First-principles data

With LDA, we obtain for Al2GaP3Ge3S3 [P31m] a volume of 21.0 Å³/atom.

Calculations on Ba2CaF6 [Immm] with r2SCAN+rVV10 yield a volume of 17.3 Å³/atom.

Calculations on AgLuMg2 [F-43m] with PBEsol yield a volume of 20.8 Å³/atom.

Calculations on Sr2Ni2In3Sn3 [C2] with HSEsol yield a volume of 23.5 Å³/atom.

Calculations on Hf4N [Pm-3m] with r2SCAN yield a volume of 18.2 Å³/atom.

Calculations on ordered Hg0.5Zn0.5PbTe2 [C2/m] with HSE06 yield a volume of 30.6 Å³/atom.

With r2SCAN+rVV10, we obtain for Cl6GeRbSc [P312] a volume of 30.4 Å³/atom.

With WC, we obtain for MoNbRhTa [F-43m] a volume of 16.0 Å³/atom.

Calculations on LiNaSe3Zr [C2/m] with PBEsol yield a volume of 21.8 Å³/atom.

Calculations on AgCuHgSiTe4 [I-4] with PET-OMAD-S (machine-learned potential) yield a volume of 29.1 Å³/atom.

Calculations on InNiRuSc [F-43m] with r2SCAN yield a volume of 15.7 Å³/atom.

With LDA, we obtain for CaCd2ZnSe4 [R3m] a volume of 27.4 Å³/atom.

Calculations on Cl2FY [P63/mmc] with r2SCAN+D3(BJ) yield a volume of 21.3 Å³/atom.

Calculations on Cd5SSe4 [R3m] with SevenNet-l3i5+D3(BJ) (machine-learned potential) yield a volume of 28.0 Å³/atom.

Calculations on BaPt3 [R-3m] (under uniaxial strain of -4.5% in the [11-20] direction) with HSE12 yield a volume of 23.8 Å³/atom.

Calculations on Bi4SSe2 [R-3m] (1.5 GPa) with GFN1-xTB (tight binding) yield a volume of 26.1 Å³/atom.

Calculations on HNa2PS4 [Cm] with PBEsol yield a volume of 22.2 Å³/atom.

Calculations on Heusler HfPd2Sn [Fm-3m] (+1.6% biaxial strain in the (001) plane) with BEEF-vdW yield a volume of 18.2 Å³/atom.

Calculations on fluorite-type H2Y with vdW-DF-C09 yield a volume of 11.5 Å³/atom. As measured, it has a volume of 11.71 Å³/atom (diffraction).

With HSE06, we obtain for Cu2GeS2Se [Imm2] (+0.5% biaxial strain in the (001) plane) a volume of 19.8 Å³/atom.

With PET-MAD-S 1.6 (machine-learned potential), we obtain for In2Pd [I4/mcm] a volume of 20.4 Å³/atom.

Calculations on chalcostibite CuSbS2 [Pnma] (-0.5% biaxial strain in the (001) plane) with r2SCAN yield a volume of 20.9 Å³/atom. In experiments on unstrained CuSbS2 (Pnma), the volume is 20.70 Å³/atom (diffraction).

With HSE06, we obtain for PbTa2 [I4/mmm] a volume of 19.6 Å³/atom.

With r2SCAN, we obtain for MnP-type PdSi (under biaxial strain of -3.6% in the (100) plane) a volume of 14.3 Å³/atom. Experimentally, unstrained PdSi (Pnma) has a volume of 14.65 Å³/atom (diffraction).